First-principles data

rhombohedral BiFeO3 (R3c) by SCAN+rVV10 → calculated smallest direct gap 1.814 eV
omega-phase titanium by HSE → density of states within about 0.4 eV of the Fermi level 0.638 states/eV per atom
BeHgMg<sub>2</sub>Te<sub>6</sub>Zn<sub>2</sub> (C2), +2.25% shear strain between [100] and [010] by GGA-PBEsol → calculated band gap 1.21 eV
ZnTe (zinc telluride) (F-43m) by SCAN → volume 28.2 Å³/atom; vs measured: volume 28.22 Å³/atom (diffraction)
GeSn<sub>3</sub>Zr<sub>8</sub> (I4mm) by PET-OMat-S (machine-learned potential) → transverse speed of sound in a polycrystal 2.138 km/s, elastic Debye temperature 254.1 K
Zn3RhGa2 (Immm) by r2SCAN+rVV10 → formation energy -0.18 eV/atom
Ba<sub>2</sub>O<sub>5</sub>Y<sub>2</sub> (C2/m), -4.5% uniaxial strain along [100], other dimensions held by r2SCAN+D3(BJ)-ATM → mean electronic relative permittivity 3.979, long-wavelength refractive index (mean over directions) 1.995
BN (boron nitride) (P-6m2), +1.5% uniaxial strain along [0001] by r2SCAN+rVV10 → lattice constant a 2.500 Å, density 2.305 g/cm³, mean distance to the nearest neighbour 1.444 Å, shortest distance from B to its first shell of neighbours 1.444 Å, longest distance from B to its first shell of neighbours 1.444 Å, mean transverse strain 0.001 %; vs measured: unstrained BN (phase not stated): density 2.27 g/cm³ (ceramic); unstrained BN (α, hexagonal, P-6m2): a = 2.504, c = 6.661 Å
GaN<sub>3</sub>Sc<sub>2</sub> (P2<sub>1</sub>/m) by r²SCAN → bulk modulus 215 GPa
CrMo<sub>2</sub>S<sub>2</sub>Se<sub>4</sub> (P3m1), -1% biaxial strain in the (0001) plane by HSEsol (remark: not the ground state; doubtful: the gap is so narrow that the bands may be crossed or inverted) → calculated band gap 0.02 eV
Ag<sub>2</sub>MgS<sub>4</sub>Sn (P-42m) by SevenNet-l3i5 (machine-learned potential) → lowest optical phonon at the zone centre (negative if imaginary) 34.53 cm⁻¹
α-quartz germania (P3<sub>1</sub>21), -3% biaxial strain in the (0001) plane by GGA-PBEsol → static dielectric constant 6.6; vs measured: unstrained GeO2 (phase not stated): static permittivity 7.44 (in the basal plane, 298 K, infrared)
Al<sub>3</sub>As<sub>5</sub>Ga<sub>2</sub> (Cm), -2.4% uniaxial strain along [100] by SevenNet-0 (machine-learned potential) (remark: without LO-TO splitting) → highest zone-center phonon frequency 323 cm-1
AgAuCaLa (F-43m), on the lattice of SrCaAuAg by r²SCAN → density of states within about 0.2 eV of the Fermi level 0.735 states/eV per atom, mean Fermi velocity 4.680 10⁵ m/s, Drude plasma energy (mean over directions) 4.534 eV, resistivity times mean free path, ρλ (mean over directions) 13.05 10⁻¹⁶ Ω m²
Ga<sub>2</sub>OTi<sub>6</sub> (P-3m1) by MACE-MPA-0 (machine-learned potential) (remark: doubtful: the cell is unstable against strain in DFT) → bulk modulus 146 GPa
Bi2O2Se (I4/mmm) by r²SCAN → volume 18.6 Å³/atom; vs measured: volume 18.49 Å³/atom (diffraction)